| Crystal | Symmetry | measured | Method | Debye temperature (elastic) [K] |
|---|---|---|---|---|
| SrCuSb | P63/mmc | Debye temperature 279 K (polycrystal, from elastic constants, from room-temperature ultrasonic sound velocities) | DFT (PBEsol) | 277.7 |
| CoRhZr₂ | Cmcm | - | DFT (r2SCAN) | 331.7 |
| Au₄C₆SSe₅ | P1 | - | PET-OMAD-S (machine-learned potential) | 171.8 |
| PtAu | Pmmn | - | DFT (PBEsol) | 194.3 |
| MgWRh2 | P4/mmm | - | DFT (LDA) | 407.2 |
| Ge₂O₈SiSn | Imm2 | - | MACE-MPA-0 (machine-learned potential) | 702.0 |
| CuRh₅ | C2/m | - | DFT (PBEsol) | 455.7 |
| CSi₁₂Sn₃ | Fmm2 | - | PET-MAD-S 1.6 (machine-learned potential) | 457.9 |
| MoN₃Zr₂ | P2₁/m | - | DFT (r2SCAN) | 531.4 |
| CdIn₃Mg₂Sc₆ | C2/m | - | PET-MAD-S 1.6 (machine-learned potential) | 316.0 |
| Bi₂Ir | C2/m | - | DFT (r2SCAN) | 120.3 |
| CdMg₃S₄ | P-43m | - | DFT (PBEsol) | 297.7 |
| AlPtSc | Pnma | - | DFT (PBEsol) | 263.5 |
| Cu₄Si₂Y₃ | C2/m | - | DFT (PBEsol) | 365.9 |
| MgSc₆Sn | P-6m2 | - | DFT (PBEsol) | 367.8 |
| Ni₃RhRu | Cm | - | PET-OMat-S (machine-learned potential) | 454.0 |